Calculated properties

- Pb4SnSTe4 in R-3m, +1% biaxial strain in the (10-10) plane: HSE lowest optical phonon at the zone centre (negative if imaginary) -35.80 cm⁻¹
- RbRhF6 in R-3m: r²SCAN (remark: doubtful: two programs disagree under PBEsol) mean distance to the nearest neighbour 2.001 Å
- In2Fe2LaB in P4/mmm: HSE (remark: without LO-TO splitting) highest zone-center phonon frequency 498 cm⁻¹
- ScInB2Sb4 in I-42m: revTPSS formation energy 0.25 eV per atom
- ZnSe (zinc selenide) in R3m: DFT-LDA calculated band gap 1.46 eV [experiment: ZnSe (zincblende, F-43m): band gap 2.7 eV (298 K)]
- SnZrScC in P-6m2: GGA-PBEsol bulk modulus 119 GPa
- RuMgO4Cl in C2/m: GGA-PBEsol density of states within about 0.4 eV of the Fermi level 0.504 states/eV per atom, spin polarisation near the Fermi level 42.25 %, highest zone-centre vibration of the computed cell 918.4 cm⁻¹, largest spin moment on one atom 0.400 μB
- ZnSiN2 in R-3m, +0.5% uniaxial strain along [11-20]: HSE calculated smallest direct gap 4.274 eV
- 8H-silicon carbide, +1.5% uniaxial strain parallel to [0001]: GFN1-xTB (tight binding) energy relative to the unstrained cell 3.265 meV/atom, uniaxial stress, positive in tension 6.150 GPa
- Be2Hg3Se5 in R3m: SevenNet-0 (machine-learned potential) (remark: without LO-TO splitting) highest zone-center phonon frequency 511 cm⁻¹
- NbAs (niobium arsenide) in I41md, biaxial ε∥ = +2.4%, (100) plane: TASK calculated band gap 0.00 eV [experiment: unstrained NbAs (I41md): band gap 0 eV (a metal, no gap)]
- In5PAs2Sb2 in C2/m, under +6.75% shear between [001] and [010]: r²SCAN (remark: without LO-TO splitting) highest zone-center phonon frequency 216 cm⁻¹